At the PBEsol level, Sn2Ge3SiN8 in R3m shows a cell volume per atom of 10.8 Å^3/atom.
According to PET-OMat-S (machine-learned potential), BeCu2Cl4 in #121 has a cell volume per atom of 20.7 Å^3/atom.
According to optB88-vdW, rock salt indium(III) nitride in #225 has a cell volume per atom of 13.3 Å^3/atom. When InN (P63mc) is measured, the volume is 15.39 Å³/atom (diffraction).
At the rVV10 level, Ge2Se in #63 (external pressure of 2 GPa) shows a cell volume per atom of 24.7 Å^3/atom.
At the rev-vdW-DF2 level, TeSe2 in #5 (external pressure of 2 GPa) shows a cell volume per atom of 25.9 Å^3/atom.
According to PBEsol, ordered Rb0.5K2.5P in #156 (biaxially strained by +0.75% in the (0001) plane) has a cell volume per atom of 35.4 Å^3/atom.
At the r²SCAN+D3(BJ) level, Y2ZrN3 in #164 shows a cell volume per atom of 13.5 Å^3/atom.
According to PBEsol, Pt6AgSb in #225 has a cell volume per atom of 15.8 Å^3/atom.
At the PBEsol level, rock salt zirconium monocarbide in #225 shows a cell volume per atom of 12.7 Å^3/atom. In experiments on it, the volume is 12.98 Å³/atom (298 K, diffraction).
At the r²SCAN+D4 level, chalcopyrite AgGaS2 in I-42d shows a cell volume per atom of 21.2 Å^3/atom. In the lab, it shows a volume of 21.15 Å³/atom (diffraction).
According to optPBE-vdW, ordered Sn0.5Ge0.5 in #187 (uniaxial [0001] strain of -1%) has a cell volume per atom of 30.1 Å^3/atom.
According to PET-OMAD-S (machine-learned potential), ZrNb3CN3 in #38 has a cell volume per atom of 11.0 Å^3/atom.